First-principles data

ZnCdRh4O8 (space group F-43m) by PBEsol → mean atomic volume 11.5 Å^3/atom
LaGaO<sub>3</sub> (space group #74), uniaxial strain ε = -1.5% along [001] by MACE-MPA-0+D3(BJ) (machine-learned potential) → mean atomic volume 11.8 Å^3/atom [experimental value: unstrained LaGaO3 (Pnma): volume = 11.78 Å³/atom (diffraction)]
Sr<sub>3</sub>Ru<sub>2</sub>O<sub>7</sub> (space group #139), uniaxial strain ε = -1% along [100] by PBE → mean atomic volume 13.3 Å^3/atom [experimental value: unstrained Sr3Ru2O7 (I4/mmm): volume = 12.96 Å³/atom (diffraction)]
AgInTe<sub>2</sub> (space group #160) by PBE+D3 → mean atomic volume 33.7 Å^3/atom [experimental value: AgInTe2 (I-42d): volume = 33.02 Å³/atom (diffraction)]
paraelectric LiNbO<sub>3</sub> (space group #167) by PBEsol → mean atomic volume 10.7 Å^3/atom [experimental value: volume = 10.29 Å³/atom (diffraction)]
GaNbCGe (space group #160) by PBEsol → mean atomic volume 16.1 Å^3/atom
Ag<sub>3</sub>Cu<sub>2</sub>NiSn<sub>2</sub> (space group #25), (001) biaxial strain, ε = -1.5% by r2SCAN → mean atomic volume 16.1 Å^3/atom
NbCl<sub>4</sub> (space group #12), external pressure of 2 GPa by PBE+D3(BJ) → mean atomic volume 22.3 Å^3/atom [experimental value: NbCl4 (C2/m) at ambient pressure: volume = 24.57 Å³/atom (diffraction)]
AgBiCrMoO<sub>8</sub> (space group #82), (110) biaxial strain, ε = -3% by CHGNet 0.3.0 (machine-learned potential) → mean atomic volume 13.3 Å^3/atom
Cd<sub>4</sub>SiS<sub>6</sub> (space group #9) by AM05 → mean atomic volume 23.0 Å^3/atom [experimental value: volume = 22.78 Å³/atom (diffraction)]
PbSiGe<sub>2</sub> (space group #156), (0001) biaxial strain, ε = -0.8% by PBEsol → mean atomic volume 26.1 Å^3/atom
GaAl<sub>3</sub>N<sub>4</sub> (space group #8), (001) biaxial strain, ε = +0.5% by PET-MAD-S 1.6 (machine-learned potential) → mean atomic volume 10.7 Å^3/atom
SrAl<sub>4</sub> (space group #139) by PET-MAD-S 1.6 (machine-learned potential) → mean atomic volume 22.2 Å^3/atom
CoCu2 (space group C2/m) by PBE → mean atomic volume 11.7 Å^3/atom
Sn<sub>5</sub>Si<sub>7</sub> (space group #156), (10-10) biaxial strain, ε = +0.8% by PBE → mean atomic volume 26.7 Å^3/atom
Ga<sub>2</sub>SeS (space group #187) by PET-OMat-S+D3(BJ) (machine-learned potential) → mean atomic volume 23.0 Å^3/atom
HfZr2N3 (space group P-3m1), -3% biaxial strain in the (0001) plane by SevenNet-l3i5 (machine-learned potential) → mean atomic volume 11.7 Å^3/atom
Mo4AlS8 (space group F-43m), +1.5% biaxial strain in the (001) plane by PBEsol → mean atomic volume 17.6 Å^3/atom [experimental value: unstrained Mo4AlS8 (F-43m): volume = 17.65 Å³/atom (diffraction)]
Mg<sub>2</sub>Zn<sub>3</sub>O<sub>5</sub> (space group #44) by SevenNet-0 (machine-learned potential) → mean atomic volume 12.4 Å^3/atom
In<sub>2</sub>NP (space group #187) by r2SCAN+D3(BJ) → mean atomic volume 21.0 Å^3/atom
LuIn<sub>3</sub> (space group #221) by PBE+D3 → mean atomic volume 23.9 Å^3/atom [experimental value: volume = 23.59 Å³/atom (diffraction)]
rocksalt GaN (space group #225) by GFN1-xTB (tight binding) → mean atomic volume 11.0 Å^3/atom [experimental value: GaN (P63mc): volume = 11.52 Å³/atom (diffraction)]
Ca3In2As4 (space group Pnnm) by PBEsol → mean atomic volume 25.1 Å^3/atom
stannite Cu2CdSnS4 (space group I-42m), +2.4% biaxial strain in the (001) plane by PBEsol → mean atomic volume 21.1 Å^3/atom
In2SiGeO7 (space group Cm) by PBEsol → mean atomic volume 12.5 Å^3/atom
zincblende SiGe, (001) biaxial strain, ε = +0.75% by PBE → mean atomic volume 22.3 Å^3/atom
IrSi (space group #216), external pressure of 12 GPa by PBEsol → mean atomic volume 17.4 Å^3/atom [experimental value: IrSi (Pnma) at ambient pressure: volume = 13.99 Å³/atom (diffraction)]
LaIrSi<sub>3</sub> (space group #107) by vdW-DF-cx → mean atomic volume 18.1 Å^3/atom [experimental value: volume = 17.99 Å³/atom (diffraction)]
Na<sub>5</sub>H<sub>7</sub>Se<sub>4</sub>O<sub>18</sub> (space group #2) by PET-OMat-S+D3(BJ) (machine-learned potential) → mean atomic volume 11.9 Å^3/atom [experimental value: volume = 11.94 Å³/atom (diffraction)]
marcasite-type OsP<sub>2</sub> (space group #58), uniaxial strain ε = +1% along [100] by MACE-MPA-0 (machine-learned potential) → mean atomic volume 14.9 Å^3/atom [experimental value: unstrained OsP2 (Pnnm): volume = 14.64 Å³/atom (diffraction)]
alpha-TeO<sub>2</sub> (space group #92), (100) biaxial strain, ε = +1.5% by PBEsol → mean atomic volume 14.6 Å^3/atom [experimental value: unstrained TeO2 (P41212): volume = 14.66 Å³/atom (diffraction)]
SnGe<sub>2</sub>SiO<sub>8</sub> (space group #143), external pressure of 5 GPa by PBEsol → mean atomic volume 16.3 Å^3/atom